compound, symmetry, system, method, remark, top optical phonon [cm-1], measured
tetragonal yttrium disilicide, -, -, HSE06 hybrid DFT, without LO-TO splitting, 449, -
aluminum tantalate, "C2/c, No. 15", -, r2SCAN meta-GGA, doubtful; without LO-TO splitting, 836, -
ordered Hf0.5Zr1.5Hg, "P4mm, No. 99", at the lattice parameters of HfZr3Pt2, r2SCAN meta-GGA, without LO-TO splitting, 240, -
YMoPb, P4/nmm, on the lattice of YMoGe, DFT (PBEsol), without LO-TO splitting, 271, -
CdZn3S2Te2, "Pm, No. 6", -, HSE06 hybrid DFT, without LO-TO splitting, 292, -
barium peroxide, "Cmcm, No. 63", -, DFT (PBEsol), without LO-TO splitting, 895, "BaO2 (I4/mmm): highest zone-centre phonon = 843 cm⁻¹ (powder, Raman)"
Zn4Si, "I-42m, No. 121", at the lattice parameters of Au4Si, HSE06 hybrid DFT, without LO-TO splitting, 309, -
yuanjiangite (AuSn), -, +1% uniaxial strain parallel to [11-20], HSE06 hybrid DFT, "doubtful: differences from other cells or methods may come from unequal k-meshes, smearings or other settings; without LO-TO splitting", 159, -